crystal, symmetry, case, method, volume per atom [Å³/atom], experiment
hexagonal TiNb2, P63/mmc, -, HISS, 17.9, -
rhombohedral Sr2PdCu, R3m, -, HSE12, 33.0, -
orthorhombic CsLi2Bi, Pmmn, -, SCAN, 33.6, -
rhombohedral magnesium telluride, R-3m, +2% [11-20] uniaxial strain, rVV10, 33.6, unstrained MgTe (P63mc): volume = 32.42 Å³/atom (diffraction)
Zr2TiS3H3Br3, Cm, -, HSE06+D3(BJ), 16.2, -
triclinic CsRbHOCl, P1, +1.5% (001) biaxial strain, HSE06, 29.6, -
Al5AsSb4, I-4m2, -, PBEsol, 27.8, -
tetragonal Pt2AgCu3, P4/mmm, -, PBEsol, 13.5, -
hexagonal CsPbCO3F, P-6m2, +1% (0001) biaxial strain, PBEsol+SOC, 18.0, "unstrained CsPbCO3F (P-6m2): volume = 18.35 Å³/atom (293 K, diffraction)"
cubic BAs, F-43m, +3% uniaxial strain along [001], HSE06, 13.8, unstrained BAs (F-43m): volume = 13.63 Å³/atom (diffraction)
Pt, Fm-3m, +2% uniaxial strain along [001], GFN1-xTB (tight binding), 17.3, unstrained Pt (Fm-3m): volume = 15.09 Å³/atom (diffraction)
orthorhombic BaPdZn2Ga, Imm2, at 2 GPa, HISS+SOC, 21.3, -
K3SbS2Se2, Fmm2, -, r²SCAN, 31.2, -
monoclinic Sr4BrCl7, Pm, -, LDA, 28.1, -
monoclinic TaNbAs2, Pc, -, PET-OMat-S (machine-learned potential), 17.7, -
rhombohedral germanium carbide, R-3m, -1.5% (10-10) biaxial strain, PBEsol, 11.9, -